DFT results

NpNi2 in R-3m, rhombohedral, +0.5% uniaxial strain along [0001] by PET-OMat-S (machine-learned potential) => cell volume per atom 14 Å^3/atom [measured: unstrained NpNi2 (Fd-3m): volume 14.90 Å³/atom (diffraction)]
ZrNbNi2Si4 in P4mm, tetragonal by DFT-r2SCAN => D(E) averaged from about 0.2 eV below to about 0.2 eV above EF 0.684 states/eV per atom
FeCl2F6 in R-3, rhombohedral by SCAN+rVV10 => net magnetization 0.2 μB/atom
Ba2CoCuN in P4/mmm, tetragonal by MACE-MPA-0 (machine-learned potential) => Voigt–Reuss–Hill shear modulus 18.81 GPa, Young's modulus (Voigt–Reuss–Hill average) 49.62 GPa, C11 72.08 GPa, C12 17.89 GPa, C13 22.60 GPa, C33 172.0 GPa
monoclinic CdSiO3, -1% uniaxial strain along [010] by DFT-PBEsol => lowest q = 0 optical phonon frequency ν_opt (minus sign if imaginary) 39.41 cm^-1, average high-frequency dielectric constant 3.415, direction-averaged n(0) 1.848 [measured: unstrained CdSiO3 (orthorhombic): refractive index 1.739 (at 589 nm, single value listed)]
Ru3NiAl4 in Cmmm, orthorhombic, -0.8% uniaxial strain along [001] by DFT-r2SCAN => largest Ni–ligand distance in the first coordination shell 2.977 Å, mean transverse normal strain 0.226 %
Ti2Al5 in R-3m, rhombohedral by DFT-PBEsol => cell volume per atom 16 Å^3/atom
Pt3Ir2Al in Cmmm, orthorhombic by DFT-r2SCAN => D(E) averaged from about 0.4 eV below to about 0.4 eV above EF 0.967 states/eV per atom, Voigt–Reuss–Hill shear modulus 88.21 GPa, Young's modulus (Voigt–Reuss–Hill average) 239.1 GPa, Voigt-Reuss-Hill Poisson ratio ν_VRH 0.355, speed of sound (longitudinal, polycrystalline) 4.567 km/s, transverse acoustic velocity vT in polycrystalline form 2.162 km/s
ordered PbCd0.5Hg0.5Se2 in P3m1, trigonal by optPBE-vdW (remark: doubtful: it includes the strain energy of another functional's geometry) => enthalpy of formation -0.4 eV per atom
Ca2OF2 in P-3m1, trigonal by DFT (LDA) => bulk elastic modulus 107 GPa
ZrRuCuAl in F-43m, cubic by DFT-PBEsol (remark: without LO-TO splitting) => highest optical phonon frequency at Γ 272 cm^-1
MgO in R3m, rhombohedral by DFT-r2SCAN => cell volume per atom 12 Å^3/atom [measured: MgO (Fm-3m): volume 9.31 Å³/atom (296 K, diffraction)]
LiIn2GaI4 in P2/m, monoclinic by GAM => direction-averaged hole mass mh (harmonic mean) 0.387 mₑ
ordered In0.5Ga0.5P in P3m1, trigonal, +3% biaxial strain in the (0001) plane, other dimensions held by DFT-r2SCAN => calculated VBM–CBM gap 0.6 eV [measured: unstrained In0.5Ga0.5P (alloy, F-43m): band gap 1.98 eV]
Li2RhGa in F-43m, cubic, +2.4% biaxial strain in the (001) plane by HSE12s (remark: doubtful) => strain energy Es 2.260 meV/atom
NiCu in Pm-3m, cubic by HSEsol => net magnetization 0.3 μB/atom